DFT results

Experimentally, CaO (Fm-3m) has a = 4.8 Å (cF8). PBEsol predicts that rock-salt CaO has a lattice parameter a of 4.767 angstrom.
In the lab, Cr2O3 (R-3c) shows a shear modulus of 123.2 GPa (eskolaite, single crystal, 298 K, isotropic average), a Young's modulus of 283 GPa (bulk oxide), a Poisson's ratio of 0.276 (α-Al2O3 type (trigonal), single crystal, 293 K, Hill average, ultrasonic pulse), a C11 of 374 GPa (single crystal), a C12 of 148 GPa (single crystal) and a C13 of 175 GPa (eskolaite, 298 K). vdW-DF2 gives Cr2O3 in R-3c a G_iso of 100 GPa, an isotropic Young's modulus of 257 GPa, an isotropic Poisson's ratio of 0.279, a C11 of 307 GPa, a C12 of 119 GPa and a C13 of 147 GPa.